First-principles data

Compound & Symmetry & Case & Theory & Remark & Result & measured \\
\hline
Co$_3$Ag$_2$Cu & P3m1, trigonal & - & MACE-MPA-0 (machine-learned potential) & - & lowest ω$_{opt}$(Γ) (< 0 if imaginary) 22.62 cm-1 & - \\
In$_2$NSb & P$\bar{4}$m2, tetragonal & - & PET-MAD-S 1.6 (machine-learned potential) & - & lowest ω$_{opt}$(Γ) (< 0 if imaginary) 70.30 cm-1 & - \\
ordered Ge$_{0.75}$Sn$_{0.25}$ & P$\bar{3}$m1, trigonal & -0.8% (0001) biaxial strain & GGA-PBE & - & lowest ω$_{opt}$(Γ) (< 0 if imaginary) 36.78 cm-1 & - \\
Cu$_3$Au$_2$Ag$_3$Sn$_4$ & P2/m, monoclinic & - & SevenNet-0 (machine-learned potential) & - & lowest ω$_{opt}$(Γ) (< 0 if imaginary) -48.90 cm-1 & - \\
ordered Sn$_{0.5}$Si$_{0.5}$O$_2$ & P2, monoclinic & - & SevenNet-l3i5 (machine-learned potential) & - & lowest ω$_{opt}$(Γ) (< 0 if imaginary) 39.42 cm-1 & - \\
zinc blende boron nitride & - & -2% (001) biaxial strain & GGA-PBE & - & lowest ω$_{opt}$(Γ) (< 0 if imaginary) 1057 cm-1; mean high-frequency relative permittivity 4.588; long-wavelength refractive index n$_∞$ averaged over polarisation directions 2.142; birefringence n$_∥$ − n$_⊥$ relative to the optic axis 0.033 & unstrained BN (hexagonal layered (hBN), P63/mmc): size of the birefringence 0.9 (single crystal, at 250 nm, optically negative, imaging spectroscopic ellipsometry); unstrained BN (zincblende, F-43m): electronic permittivity 4.46 (300 K), refractive index 2.117 (nominally at 540-590 nm) \\
MgCd$_2$PAs & P3m1, trigonal & +1.2% axial strain in the [11$\bar{2}$0] direction & MACE-MPA-0 (machine-learned potential) & - & lowest ω$_{opt}$(Γ) (< 0 if imaginary) 63.67 cm-1 & - \\
CaSrAl$_7$Ge & P4mm, tetragonal & - & PET-OMat-S (machine-learned potential) & - & lowest ω$_{opt}$(Γ) (< 0 if imaginary) 33.52 cm-1 & - \\
SnGeSe2 & - & sheet, +3.2% uniaxial strain in its plane, at right angles to a shortest lattice vector & GGA-PBE & - & lowest ω$_{opt}$(Γ) (< 0 if imaginary) 55.60 cm-1 & - \\
orthorhombic silicon diselenide & - & +3% (100) biaxial strain & rev-vdW-DF2 & - & lowest ω$_{opt}$(Γ) (< 0 if imaginary) 53.33 cm-1 & - \\
Ca3AsSb & Pm-3m & +2.4% uniaxial strain along [110] & GGA-PBEsol & - & lowest ω$_{opt}$(Γ) (< 0 if imaginary) -67.58 cm-1 & - \\
L12 Fe$_3$Au & - & - & WC & - & lowest ω$_{opt}$(Γ) (< 0 if imaginary) 148.6 cm-1 & - \\
MnFePtNi & Pmmm, orthorhombic & - & SevenNet-l3i5 (machine-learned potential) & - & lowest ω$_{opt}$(Γ) (< 0 if imaginary) 69.67 cm-1 & - \\
hcp copper & - & under 6 GPa & GFN1-xTB (tight binding) & - & lowest ω$_{opt}$(Γ) (< 0 if imaginary) 78.69 cm-1 & - \\
Hf2CN & P4/mmm & -1.6% biaxial strain in the (001) plane & GGA-PBEsol & - & lowest ω$_{opt}$(Γ) (< 0 if imaginary) 161.7 cm-1 & - \\
antifluorite lithium oxide & - & - & r2SCAN+D3(BJ) & doubtful & lowest ω$_{opt}$(Γ) (< 0 if imaginary) 489.7 cm-1 & - \\
MoTeSe & - & free-standing 2D crystal & rev-vdW-DF2 & - & lowest ω$_{opt}$(Γ) (< 0 if imaginary) 86.44 cm-1 & - \\
In2SeS & - & sheet, +4% uniaxial strain in its plane, at right angles to a shortest lattice vector & MACE-MPA-0 (machine-learned potential) & - & lowest ω$_{opt}$(Γ) (< 0 if imaginary) 40.94 cm-1 & - \\
wurtzite aluminum antimonide & - & +1% (11$\bar{2}$0) biaxial strain & GGA-PBEsol & - & lowest ω$_{opt}$(Γ) (< 0 if imaginary) 45.57 cm-1 & - \\
C15 ScAl$_2$ & - & - & PET-OMat-S (machine-learned potential) & - & lowest ω$_{opt}$(Γ) (< 0 if imaginary) 164.6 cm-1 & - \\
RhCo7 & C2/m & - & PET-OMat-S (machine-learned potential) & - & lowest ω$_{opt}$(Γ) (< 0 if imaginary) 103.3 cm-1 & - \\
HfPtS$_4$ & P2/m, monoclinic & +1.6% (100) biaxial strain & PBE+D3(BJ) & - & lowest ω$_{opt}$(Γ) (< 0 if imaginary) -78.73 cm-1 & - \\
Ti$_2$VTa$_2$C$_5$ & R$\bar{3}$m, rhombohedral & - & PET-OMAD-S (machine-learned potential) & - & lowest ω$_{opt}$(Γ) (< 0 if imaginary) 93.08 cm-1 & - \\
hexagonal diamond silicon & P6$_3$/mmc, hexagonal & -1.2% axial strain in the [1$\bar{1}$00] direction & CHGNet 0.3.0 (machine-learned potential) & - & lowest ω$_{opt}$(Γ) (< 0 if imaginary) 149.1 cm-1 & - \\
Sr$_2$HfMnO$_6$ & P4/mmm, tetragonal & - & MACE-MPA-0 (machine-learned potential) & not the ground state & lowest ω$_{opt}$(Γ) (< 0 if imaginary) -101.1 cm-1 & - \\
In2GaAl3Sb6 & P3m1 & - & r²SCAN & - & lowest ω$_{opt}$(Γ) (< 0 if imaginary) 26.08 cm-1 & - \\
epsilon-indium sulfide & - & +0.8% (0001) biaxial strain & MACE-MPA-0 (machine-learned potential) & - & lowest ω$_{opt}$(Γ) (< 0 if imaginary) 57.71 cm-1 & - \\
AgZn$_3$SbO$_6$ & R$\bar{3}$c, rhombohedral & - & MACE-MPA-0 (machine-learned potential) & - & lowest ω$_{opt}$(Γ) (< 0 if imaginary) -86.63 cm-1 & - \\
InBNSb & P3m1, trigonal & +1.2% (0001) biaxial strain & r²SCAN & - & lowest ω$_{opt}$(Γ) (< 0 if imaginary) 65.82 cm-1 & - \\
fluorite-type purple plague & - & +1.5% axial strain in the [001] direction & EAM (force field) & - & lowest ω$_{opt}$(Γ) (< 0 if imaginary) 165.9 cm-1 & - \\
LiAuS & P6$_3$/mmc, hexagonal & - & PBE+D3(BJ) & doubtful: it relaxed to a cell whose proportions differ from the given one's by over 8% & lowest ω$_{opt}$(Γ) (< 0 if imaginary) -99.69 cm-1 & - \\
wurtzite gallium phosphide & - & +2% biaxial (10$\bar{1}$0) strain at constant perpendicular cell length & GFN1-xTB (tight binding) & - & lowest ω$_{opt}$(Γ) (< 0 if imaginary) 74.31 cm-1 & - \\